First-principles data

Q: What does optB88-vdW give for S4Se2Sn2Zr (space group P3m1) (-1.5% uniaxial strain along [11-20])?
A: The average volume per atom is 24.3 Å^3/atom.

Q: What does vdW-DF-cx give for Al2HgSeTe3 (space group P1)?
A: The average volume per atom is 30.6 Å^3/atom.

Q: What does MACE-MPA-0 (machine-learned potential) give for PbO2 (space group Pnnm) (at 4.5 GPa)?
A: The average volume per atom is 14.2 Å^3/atom.
As measured, PbO2 (P42/mnm) at ambient pressure has a volume of 13.88 Å³/atom (diffraction).

Task: estimate the r²SCAN result for BaCu2ScSi2 (space group P-3m1).
Answer: average volume per atom 20.0 Å^3/atom

Task: estimate the LDA result for ferroelectric LiNbO3 (space group R3c).
Answer: average volume per atom 10.2 Å^3/atom
In experiments on LiNbO3 (R3c), the volume is 10.55 Å³/atom (diffraction).

Task: estimate the r2SCAN+SOC result for Br3CdCl3RbSb (space group P1).
Answer: average volume per atom 35.3 Å^3/atom

Q: What does LDA give for Pt2RhSc (space group P4/mmm)?
A: The average volume per atom is 14.8 Å^3/atom.

Task: estimate the r²SCAN result for ordered Ti0.5Zr0.5Zn (space group Fm-3m).
Answer: average volume per atom 16.8 Å^3/atom

Task: estimate the GGA-PBEsol result for Li2MnSnSe4 (space group I-4) (-3% biaxial strain in the (001) plane).
Answer: average volume per atom 24.2 Å^3/atom

Q: What does GGA-PBEsol give for InLiO2 (space group R-3m)?
A: The average volume per atom is 10.8 Å^3/atom.

Task: estimate the LDA result for C3Ge2Si3 (space group Pm).
Answer: average volume per atom 12.6 Å^3/atom

Task: estimate the r²SCAN result for GaAsSiO (space group P4/nmm).
Answer: average volume per atom 17.1 Å^3/atom

Q: What does SevenNet-l3i5 (machine-learned potential) give for LiP3Si2 (space group Imm2)?
A: The average volume per atom is 19.1 Å^3/atom.

Task: estimate the PET-OMat-S (machine-learned potential) result for Co2FeNiZr8 (space group P422).
Answer: average volume per atom 18.6 Å^3/atom

Q: What does GGA-PBEsol give for Ba2SrZn2 (space group P-3m1)?
A: The average volume per atom is 36.0 Å^3/atom.

Task: estimate the mBEEF result for AlIr2Ti (space group Fm-3m).
Answer: average volume per atom 14.0 Å^3/atom

Q: What does rev-vdW-DF2 give for ZrTiPd (space group P4/nmm)?
A: The average volume per atom is 17.8 Å^3/atom.

Task: estimate the Stillinger-Weber (force field) result for ordered HgS0.25Te0.75 (space group R3m).
Answer: average volume per atom 31.3 Å^3/atom

Q: What does rSCAN give for AgHf (space group P4/nmm)?
A: The average volume per atom is 19.2 Å^3/atom.

Q: What does EAM (force field) give for AlAu6Mo (space group P4/mmm) (remark: not the ground state)?
A: The average volume per atom is 17.1 Å^3/atom.

Task: estimate the r²SCAN result for Ag2HgSSnTe3 (space group Cm).
Answer: average volume per atom 31.4 Å^3/atom

Q: What does r²SCAN give for ordered SrSe0.5S2.5 (space group P1)?
A: The average volume per atom is 25.7 Å^3/atom.

Q: What does OFR2 give for SbTe5 (space group P2/m) (+3% biaxial strain in the (001) plane)?
A: The average volume per atom is 32.3 Å^3/atom.

Task: estimate the MACE-MPA-0 (machine-learned potential) result for Al3Ca2Cu (space group R-3m).
Answer: average volume per atom 20.3 Å^3/atom

Q: What does r²SCAN give for CsKTe (space group P4_2/mmc)?
A: The average volume per atom is 53.9 Å^3/atom.

Task: estimate the GGA-PBEsol result for Ba2CuAgCd2S5 (space group Cm) (+2.25% biaxial strain in the (001) plane).
Answer: average volume per atom 23.2 Å^3/atom

Q: What does LDA give for InGa3Te2S2 (space group P3m1) (at 3 GPa)?
A: The average volume per atom is 23.7 Å^3/atom.

Task: estimate the r²SCAN result for Ga5Sb3Te3 (space group Pmm2).
Answer: average volume per atom 30.6 Å^3/atom

Task: estimate the PET-OMat-S+D3(BJ) (machine-learned potential) result for C2F6O3 (space group P-1) (at 3 GPa).
Answer: average volume per atom 10.8 Å^3/atom
In the lab, C2F6O3 (P-1) at ambient pressure shows a volume of 12.73 Å³/atom (diffraction).

Q: What does HSE06 give for AlMoN2Ti2 (space group Imm2) (at 16 GPa)?
A: The average volume per atom is 11.0 Å^3/atom.

Q: What does HSE06 give for CuMgZnZr (space group F-43m)?
A: The average volume per atom is 16.9 Å^3/atom.

Q: What does rVV10 give for F3Sb (space group Ama2) (at 1.5 GPa) (remark: doubtful: it relaxed to a cell whose proportions differ from the given one's by over 8%)?
A: The average volume per atom is 14.8 Å^3/atom.
Experiment gives F3Sb (Ama2) at ambient pressure a volume of 16.76 Å³/atom (diffraction).